Simulation summary

orthorhombic Cu3PdLa4 (Pmm2) by r2SCAN meta-GGA => shortest Cu–Cu distance 2.70 Å, dNN(Pd–Cu) 2.80 Å, dNN(La–Cu) 2.97 Å, dNN(La–Pd) 3.06 Å
monoclinic C8H16I4O4U (P21/c) by r²SCAN+rVV10 => net magnetic moment μ 0.0 μ_B/atom
hexagonal TlSc2 (P63/mmc) by r2SCAN meta-GGA => n(Sc 3d) per atom summed over filled states 1.8, occupied Sc 3d band centre relative to EF -1.26 eV, n(Tl 6s) per atom summed over filled states 1.4, occupied Tl 6s band centre relative to EF -7.24 eV, n(Tl 6p) per atom summed over filled states 2.9, occupied Tl 6p band centre relative to EF -1.95 eV
orthorhombic Fe14TiGe (Cmmm) by r2SCAN meta-GGA => principal EFG component Vzz at the Ti site 3.82 ×10²¹ V/m², asymmetry parameter of the electric field gradient at Ti 0.29, abs(CQ) for Ti 22.8 MHz, highest nuclear quadrupole resonance frequency of titanium 4.84 MHz, principal EFG component Vzz at the Ge site -3.48 ×10²¹ V/m², asymmetry parameter of the electric field gradient at Ge 0.94
monoclinic ThRb3F7 (Cm) by r2SCAN meta-GGA => average volume per atom 22 A^3/atom
Heusler InPd2Gd by r2SCAN meta-GGA => average volume per atom 20 A^3/atom [observed: volume 19.27 Å³/atom (diffraction)]
triclinic CuPt5La6 (P-1) by r2SCAN meta-GGA => average QTAIM atomic volume of La 21.8 Å³, average QTAIM atomic volume of Pt 29.5 Å³, average QTAIM atomic volume of Cu 21.4 Å³
Mg2RhIn5 (Cmcm) by r2SCAN meta-GGA => unscreened intraband plasma energy 5.10 eV, minimum Drude plasma frequency over polarization directions 4.13 eV, lowest-energy plasmon 12.14 eV, Q_LSP (−ε′/ε″) at 633 nm 0.76, total solar absorptance of an opaque surface 24 %, luminous transmittance of a 10 nm thick film 15 %
K2Mg5Sn3 (I4/mmm) by r2SCAN meta-GGA => n(K 3p) per atom summed over filled states 6.0, occupied K 3p band centre relative to EF -15.37 eV, n(Sn 5s) per atom summed over filled states 1.7, occupied Sn 5s band centre relative to EF -7.23 eV, n(Sn 5p) per atom summed over filled states 4.3, occupied Sn 5p band centre relative to EF -1.96 eV
triclinic C10H17N7O2 (P-1) by r²SCAN+rVV10 shifted to the HSE06 gap => lowest photon energy with direct absorption coefficient α_dir ≥ 1 μm⁻¹ 2.93 eV, theoretical absorption onset relative to the band gap 0.02 eV, lowest photon energy with direct absorption coefficient α_dir ≥ 10 μm⁻¹ 2.97 eV, linear absorption coefficient (direct transitions, 589 nm) 0.00 per μm, maximum theoretical PV efficiency for a 0.5-micrometer-thick absorber (direct absorption only) 4.6 %
orthorhombic BiSb (Pmma) by r²SCAN+rVV10 => average volume per atom 33 A^3/atom
orthorhombic CrSe3O8H (Pnma) by r²SCAN+U => net magnetic moment μ 0.0 μ_B/atom